Formula, Space group, Case, Functional, Remark, Result, experimental value
Al1 Cu2, "C2/m, monoclinic", -, r2SCAN, -, N(E) within ~0.2 eV of EF 0.240 states/eV per atom, -
wurtzite CdS, P63mc, -2.25% uniaxial strain along [1-100], HSE06, -, a-axis length 4.111 angstrom; cell parameter along the c axis 6.808 angstrom; density 4.738 g/cm^3; mean nearest-neighbour distance 2.538 angstrom; shortest S nearest-neighbour distance 2.538 angstrom; distance from S to its farthest first-shell neighbor 2.550 angstrom, "unstrained CdS (P63mc): a = 5.83 Å; unstrained CdS (greenockite (wurtzite type), P63mc): density 4.772 g/cm³"
Al1 As2 Ga2 N1, "Imm2, orthorhombic", -, LDA, -, mean atomic volume 17.6 Å3/atom, -
KAgF6, R-3m, at 1.5 GPa, DD-RSH-CAM, -, calculated Eg^dir 6.197 eV, -
L12 ZrRh3, -, "(111) biaxial strain, ε∥ = +3.6%, ε⊥ = 0", PBEsol, without LO-TO splitting, maximum zone-center phonon frequency (no LO-TO splitting) 187 cm-1, -
Ru3 W1, "I4/mmm, tetragonal", -, PBEsol, -, ρ × λ (directional average) 6.184 10⁻¹⁶ Ω m²; basal-plane resistivity scaling figure of merit (ρ0λ) 6.168 10⁻¹⁶ Ω m²; ρλ along the c-axis 6.218 10⁻¹⁶ Ω m²; Poisson's ratio (Voigt–Reuss–Hill average) 0.267; aggregate compressional wave velocity VP 6.360 km/s; transverse wave speed cT in a polycrystalline solid 3.588 km/s, -
HfNbSn, I4/mmm, -, HSE06, -, softest optical mode frequency at q = 0 (negative if unstable) 71.36 cm-1, -
Ni1 Pd2 Sc3, "P4/mmm, tetragonal", -, PBEsol, -, bulk modulus B 122 GPa, -
K2CuAuO4, Amm2, -, r2SCAN, without LO-TO splitting, maximum zone-center phonon frequency (no LO-TO splitting) 644 cm-1, -
Br5 K2 Sb1, "C2, monoclinic", -, MACE-MPA-0 (machine-learned potential), without LO-TO splitting, maximum zone-center phonon frequency (no LO-TO splitting) 164 cm-1, -
Ag1 F6 Pb1, "P-1, triclinic", lattice fixed to that of AgSnF6, r2SCAN, without LO-TO splitting, maximum zone-center phonon frequency (no LO-TO splitting) 529 cm-1, -
Hg1 Ni2 Pt8 Zn1, "I4/mmm, tetragonal", -, PBEsol+SOC, -, magnetic moment per atom 0.19 μ_B/atom, -
Cs2SrF4, I4/mmm, -, LDA (VWN), doubtful, reciprocal of the direction-averaged inverse hole effective mass 4.390 mₑ, -
Ba1 Ca2 S6 Sr3, "Cm, monoclinic", -, HSE06, -, mean atomic volume 26.9 Å3/atom, -
MgScGe2, P4/mmm, -, HSE06, -, elastic constant C33 158.3 GPa; elastic constant C44 18.44 GPa; Poisson's ratio (Voigt–Reuss–Hill average) 0.355; aggregate compressional wave velocity VP 4.726 km/s; transverse wave speed cT in a polycrystalline solid 2.243 km/s; Debye temperature from elastic constants 284.0 K, -
β-lutetium disilicate, -, -, PBEsol, -, calculated Eg^dir 4.646 eV, "optical gap 7.15 eV (10 K, exciton peak in synchrotron VUV luminescence excitation)"
Ag1 Br3 Cl3 Na2 Tl1, "P1, triclinic", -, r2SCAN, -, enthalpy of formation -1.24 eV per atom, -
Cl6 Cs1 Sr1 Tl1, "P312, trigonal", -, r2SCAN, -, electron band mass 1.33 mₑ, -
beta-gallium monoselenide, "P63/mmc, hexagonal", uniaxial strain ε = -0.75% along [1-100], PET-OMat-S+D3(BJ) (machine-learned potential), without LO-TO splitting, maximum zone-center phonon frequency (no LO-TO splitting) 301 cm-1, "unstrained GaSe (hexagonal layered (beta), P63/mmc): highest zone-centre phonon 306.4 cm⁻¹ (single crystal, Raman scattering)"
Mo2PtRh, Cmmm, -, r2SCAN, -, mean atomic volume 14.8 Å3/atom, -
Cd1 Ge1 Na2 S4, "I-42m, tetragonal", -, MACE-MPA-0 (machine-learned potential), -, elastic constant C44 1.25 GPa; highest Γ-point phonon frequency of the simulation cell 373.9 cm-1; Poisson's ratio (Voigt–Reuss–Hill average) 0.396; aggregate compressional wave velocity VP 3.606 km/s; transverse wave speed cT in a polycrystalline solid 1.500 km/s; Debye temperature from elastic constants 179.9 K, -
Cl1 F2 K1, "R-3m, rhombohedral", -, PBEsol, -, ε(0) 6.1, -
Ag (metallic silver), -, uniaxial strain ε = +2% along [110], HSE06, -, calculated band gap Eg 0.00 eV, "unstrained Ag (Fm-3m): band gap 0 eV (a metal, no gap)"
As4 Ca1 Sr7, "C2/m, monoclinic", -, PBEsol, -, mean atomic volume 30.9 Å3/atom, -
InS (indium(II) sulfide), "Fmm2, orthorhombic", -, PBEsol+D3(BJ), -, calculated Eg^dir 0.823 eV, "InS (β, orthorhombic): smallest direct gap 2.58 eV"
chalcopyrite zinc germanium diarsenide, -, -, HSE06, -, calculated band gap Eg 1.07 eV, "band gap 1.15 eV (chalcopyrite, at Γ)"
B4 Zr3, "Immm, orthorhombic", -, SG4, -, mean atomic volume 11.8 Å3/atom, -
Sc2S, P-3m1, -, r2SCAN, -, electrical resistivity at 300 K 50.9 μΩ·cm, -
Al4 Sr1 Y1, "F-43m, cubic", biaxially strained by +0.5% in the (110) plane, LDA, -, mean atomic volume 20.6 Å3/atom, -
Sr2CdAsSb, Cmc21, -, PBEsol, -, calculated band gap Eg 0.37 eV, -
LiHfPtAl, F-43m, -, WC, -, enthalpy of formation -0.86 eV per atom, -
cubic titanium disulphide, -, -, LC-ωPBE, -, calculated band gap Eg 4.37 eV, "TiS2 (C6, P-3m1): optical gap 0.7 eV (298 K, Ti1+xS2, x near 0)"